DFT results

PBE+D3(BJ) run on t-Se, (11-20) biaxial strain, ε = +3.6% finished: lattice parameter a = 4.138 Å, lattice parameter c = 5.321 Å, ρ_calc = 5.165 g/cm3, average nearest-neighbour interatomic distance = 2.448 Å, minimum distance from Se to its nearest neighbors = 2.441 Å, longest Se bond length in the first coordination shell = 2.462 Å [experiment: unstrained Se (P3121): a = 4.364 Å (300 K); unstrained Se (α, blue, hexagonal, P3121): density = 4.79 g/cm³ (293 K)]
PBE+U run on rhombohedral Gd2LaNi9 in No. 166 finished: lattice parameter a = 5.029 Å, lattice parameter c = 24.45 Å
PBEsol run on orthorhombic Ag2Nb3S6Te in No. 38 finished: lattice parameter a = 8.167 Å, b lattice parameter = 9.793 Å, lattice parameter c = 5.662 Å, ρ_calc = 5.973 g/cm3, average nearest-neighbour interatomic distance = 2.466 Å
PBEsol run on trigonal ordered Cd0.5Hg0.5S in No. 156, +2% axial strain in the [11-20] direction finished: lattice parameter a = 4.136 Å, lattice parameter c = 13.46 Å, ρ_calc = 6.191 g/cm3, average nearest-neighbour interatomic distance = 2.539 Å, minimum distance from S to its nearest neighbors = 2.531 Å, longest S bond length in the first coordination shell = 2.556 Å
r²SCAN run on trigonal InGa2SbBi2 in No. 156 finished: lattice parameter a = 4.544 Å, lattice parameter c = 11.12 Å, ρ_calc = 6.633 g/cm3, average nearest-neighbour interatomic distance = 2.733 Å, minimum distance from Bi to its nearest neighbors = 2.749 Å, longest Bi bond length in the first coordination shell = 2.919 Å
PBE run on Au3CuSn4 in C2/m, -1% biaxial strain in the (001) plane finished: lattice parameter a = 13.17 Å, b lattice parameter = 4.341 Å, lattice parameter c = 7.596 Å, ρ_calc = 10.41 g/cm3, average nearest-neighbour interatomic distance = 2.750 Å, minimum distance from Cu to its nearest neighbors = 2.632 Å
PBE run on hexagonal CaIn2AsP in No. 186 finished: lattice parameter a = 4.140 Å, lattice parameter c = 17.74 Å, ρ_calc = 4.736 g/cm3, average nearest-neighbour interatomic distance = 2.739 Å
r²SCAN run on SnSi7 in P3m1, +2% biaxial strain in the (0001) plane finished: lattice parameter a = 4.008 Å, lattice parameter c = 12.91 Å, ρ_calc = 2.915 g/cm3, average nearest-neighbour interatomic distance = 2.394 Å, minimum distance from Si to its nearest neighbors = 2.355 Å, longest Si bond length in the first coordination shell = 2.594 Å
PBEsol run on tetragonal Ag2ZnSnS4 in No. 121, (110) biaxial strain, ε = -1.5% finished: lattice parameter a = 5.477 Å, lattice parameter c = 11.70 Å, ρ_calc = 4.999 g/cm3, average nearest-neighbour interatomic distance = 2.377 Å, minimum distance from Zn to its nearest neighbors = 2.323 Å, longest Zn bond length in the first coordination shell = 2.343 Å [experiment: unstrained Ag2ZnSnS4 (pirquitasite, I-4): density = 4.822 g/cm³ (X-ray density, natural mineral); unstrained Ag2ZnSnS4 (pirquitasite, stannite type, I-42m): a = 5.786, c = 10.829 Å]
PBE+D3(BJ) run on BiVN2Br2 in Amm2 finished: lattice parameter a = 10.80 Å, b lattice parameter = 3.351 Å, lattice parameter c = 5.763 Å, ρ_calc = 7.130 g/cm3, average nearest-neighbour interatomic distance = 2.435 Å
PBEsol run on cubic ordered Na0.5Li0.5TaO3 in No. 225, 2.5 GPa finished: lattice parameter a = 7.851 Å, ρ_calc = 6.696 g/cm3, average nearest-neighbour interatomic distance = 2.125 Å, average nearest-neighbor distance at the 12-coordinate Na site = 2.776 Å
PBE run on monoclinic Ti3NbO8 in No. 10, (100) biaxial strain, ε = -3% finished: lattice parameter a = 4.873 Å, b lattice parameter = 2.893 Å, lattice parameter c = 9.136 Å, ρ_calc = 4.700 g/cm3, average nearest-neighbour interatomic distance = 1.961 Å, minimum distance from O to its nearest neighbors = 1.925 Å
PBE+D3(BJ) run on tetragonal Cu2WS4 in No. 111, (001) biaxial strain, ε = -3% finished: lattice parameter a = 5.218 Å, lattice parameter c = 5.157 Å, ρ_calc = 5.194 g/cm3, average nearest-neighbour interatomic distance = 2.253 Å, minimum distance from W to its nearest neighbors = 2.242 Å, longest W bond length in the first coordination shell = 2.242 Å [experiment: unstrained Cu2WS4 (P-42m): a = 5.424, c = 5.234 Å (powder, X-ray diffraction)]
PBE+U run on monoclinic EuMnSi2O6 in No. 15 finished: lattice parameter a = 10.14 Å, b lattice parameter = 9.525 Å, lattice parameter c = 5.359 Å, conventional unit cell angle β = 104.0 °
PBEsol run on beta-NaFeO2-type MgSiN2 finished: lattice parameter a = 5.276 Å, b lattice parameter = 6.472 Å, lattice parameter c = 4.994 Å, ρ_calc = 3.132 g/cm3, average nearest-neighbour interatomic distance = 1.827 Å, min. NN distance for Mg = 2.070 Å [experiment: a = 5.272, b = 6.473, c = 4.986 Å (300 K, time-of-flight neutron powder diffraction, on the paper's own axes), density = 3140 kg/m³ (ceramic, 300 K)]
PBEsol run on orthorhombic CdHgZnSe3 in No. 44 finished: lattice parameter a = 4.191 Å, b lattice parameter = 4.196 Å, lattice parameter c = 18.02 Å, ρ_calc = 6.449 g/cm3, average nearest-neighbour interatomic distance = 2.551 Å